Simulation summary

compound	symmetry	case	lab value	functional	remark	result
KInS2	R-3m	-	-	DFT-PBEsol	-	min. optical phonon freq. at Γ (imag. as negative) 96.65 cm⁻¹; κ_l,avg (300 K) 2.688 W m-1 K-1; κ_ph(300 K) perpendicular to the c axis 2.976 W m-1 K-1; c-axis κ_lat at 300 K 2.111 W m-1 K-1; orientation-averaged phonon thermal conductivity at 300 K for isotopically pure material 2.695 W m-1 K-1
InGaB2As4	Amm2	-	-	AM05	-	calculated electronic band gap 0.00 eV
Fe3Rh4Ge	P4/mmm	at a pressure of 8 GPa	-	DFT-PBEsol	-	near-Fermi-level density of states (DOS, window half-width ≈ 0.2 eV) 0.898 states/eV per atom; degree of spin polarisation around E_F -57.60 %; maximum local spin moment 3.100 Bohr magnetons
La3Hf2ScGa6	Cmmm	-	-	vdW-DF2	-	ΔE_f -0.37 eV/atom
SrCaMg4P2As2	Cm	-	-	PET-MAD-S 1.6 (machine-learned potential)	-	B_0 52 GPa
Rb4H2O2BrCl	Pm	-	-	vdW-DF-C09	-	ΔE_f -1.79 eV/atom
SrZnO2	R-3m	-	-	r2SCAN+D4	-	hole effective mass (harmonic mean over directions) 1.389 m₀
TaMo3S4Se4	P3m1	-	-	r2SCAN+D3(BJ)	-	atomic volume 19.5 Å3/atom
B2 ScZn	Pm-3m	-	volume 18.80 Å³/atom (diffraction)	LDA+U	-	atomic volume 17.3 Å3/atom
HfZrLi2	P4mm	-	-	DFT-PBEsol	without LO-TO splitting	maximum zone-center phonon frequency (no LO-TO splitting) 342 cm⁻¹
W	Im-3m	+1.5% uniaxial strain along [110]	-	GFN1-xTB (tight binding)	-	strain energy 4.349 meV atom⁻¹; σ_uniaxial (tensile > 0) 5.178 GPa
In2Ga3PAs4	R3m	-	-	DFT-PBEsol	-	B_0 64 GPa